orthorhombic Ba3O9RuTiZr [#38], using the Sr3ZrTiRuO9 cell parameters; HSE06 hybrid DFT; calculated band gap 0.00 eV
PdCu [Pmmn]; MS1; volume 13.1 Å^3/atom [lab value: PdCu (Pm-3m): volume = 13.34 Å³/atom (diffraction)]
orthorhombic SbSc5 [#65], 2 GPa; DFT (PBEsol); DOS near EF (about ±0.2 eV) 1.486 states/eV per atom
cubic krypton [#225], +1% biaxial strain parallel to (111); HSE06+D3; volume 55.4 Å^3/atom
trigonal HfLaNbO6 [#149]; HSE12s; calculated band gap 5.54 eV
Ga2B4AsSb5 [Pmm2]; r2SCAN meta-GGA; VRH shear modulus G 64.27 GPa; E_Hill 154.1 GPa; Voigt-Reuss-Hill Poisson ratio ν_VRH 0.198; estimated Vickers hardness (empirical correlation) 9.705 GPa; longitudinal sound speed in the polycrystalline material 5.410 km/s; speed of sound (shear waves, polycrystal) 3.318 km/s
monoclinic As4GaIn7P4 [#6]; PET-OMat-S (machine-learned potential); formation energy from the elements -0.24 eV atom⁻¹
cubic H6LaNaRu [#216]; HSE06 hybrid DFT (remark: doubtful: it includes the strain energy of another functional's geometry); formation energy from the elements -0.64 eV atom⁻¹
monoclinic O3Pd5S5 [#8], using the Ni5S5O3 cell parameters; MS1; DOS near EF (about ±0.4 eV) 0.350 states/eV per atom
rhombohedral zinc aluminum selenide [#166]; MS1; harmonic average of the effective mass of holes over crystal directions 0.690 m_e
tetragonal AlNi4 [#87]; EAM (force field) (remark: without LO-TO splitting); top zone-centre optical mode 326 1/cm
rhombohedral Cr2HfN5Ti2 [#160], +0.8% biaxial strain parallel to (0001); DFT-LDA; DOS near EF (about ±0.2 eV) 0.448 states/eV per atom; electron spin polarization in an energy window around EF 15.01 %; max. atomic spin moment ms 2.438 μB
tetragonal Hg2In3Li3Se8 [#81]; DFT-LDA (remark: doubtful: it includes the strain energy of another functional's geometry); formation energy from the elements -0.67 eV atom⁻¹
monoclinic C4MnNS5 [#15]; HSE06+D3(BJ); calculated minimum direct band gap 2.022 eV; harmonic average of the effective mass of holes over crystal directions 2.715 m_e
PrRhNiPbSb [P4/nmm]; PET-OMat-S (machine-learned potential); lowest zone-centre optic mode frequency (negative when imaginary) 41.13 1/cm
monoclinic NbPtSe8Sn2 [#10]; vdW-DF2; DOS near EF (about ±0.4 eV) 0.362 states/eV per atom
orthorhombic CH4Sb2Te [#18], 0.5 GPa; rVV10; calculated minimum direct band gap 0.300 eV
orthorhombic AsCsS3 [#71]; HSE06 hybrid DFT; formation energy from the elements -0.57 eV atom⁻¹
MnGe [P6/mmm]; PBEsol+DMFT; largest screened d-shell local moment in the paramagnetic phase 1.830 μB; largest instantaneous d-shell magnetic moment 2.550 μB
monoclinic Al2Ge2O7 [#15]; HSE06 hybrid DFT; calculated band gap 5.62 eV
LaGaO3 [Pm-3m]; HSE06 hybrid DFT; calculated minimum direct band gap 5.029 eV; median of the energy distribution of optical transitions 9.556 eV [lab value: LaGaO3 (Pnma): band gap = 4.4 eV]
cubic CoNi3Se4 [#215], -1.5% biaxial strain parallel to (110); mBEEF; DOS near EF (about ±0.2 eV) 0.629 states/eV per atom; electron spin polarization in an energy window around EF 42.55 %; max. atomic spin moment ms 1.473 μB
rhombohedral Fe3SSe3 [#166]; HSE06 hybrid DFT (remark: doubtful); formation energy from the elements -0.43 eV atom⁻¹
tetragonal Cr2Cu5Ni [#139]; PBEsol+DMFT; largest screened d-shell local moment in the paramagnetic phase 4.080 μB; largest instantaneous d-shell magnetic moment 4.200 μB
SrZrSb2 [R-3m]; r2SCAN meta-GGA; formation energy from the elements -1.01 eV atom⁻¹
tetragonal CoNiRu4Ta2 [#123], [001] axis strained uniaxially by -3%; LDA+SOC; DOS near EF (about ±0.2 eV) 1.082 states/eV per atom
rhombohedral RbRhS2 [#166]; r2SCAN meta-GGA; calculated minimum direct band gap 1.478 eV
Hf3NbO8 [Cmmm], -2% uniaxial strain along [001]; r2SCAN meta-GGA; lattice constant a 7.229 Å; cell parameter along the b axis 10.10 Å; c-axis lattice parameter 3.492 Å; crystal density 9.857 g/cc; average nearest-neighbor distance 2.162 Å; minimum first-shell distance around Nb 2.153 Å
monoclinic C6H4ClNO [#4], 0.5 GPa; r²SCAN+D3(BJ); volume 10.7 Å^3/atom
ZrHf2Al4 [I4/mmm]; r2SCAN meta-GGA; volume 18.9 Å^3/atom
monoclinic Hf2PtSe3Te3 [#8], [100] axis strained uniaxially by +0.8%; HSE06+D3; lattice constant a 14.76 Å; cell parameter along the b axis 3.849 Å; c-axis lattice parameter 8.898 Å; crystal density 8.092 g/cc; average nearest-neighbor distance 2.634 Å; minimum first-shell distance around Pt 2.523 Å
Hf2CN4 [P-3m1], +1% biaxial strain in the (0001) plane; r2SCAN meta-GGA; volume 12.5 Å^3/atom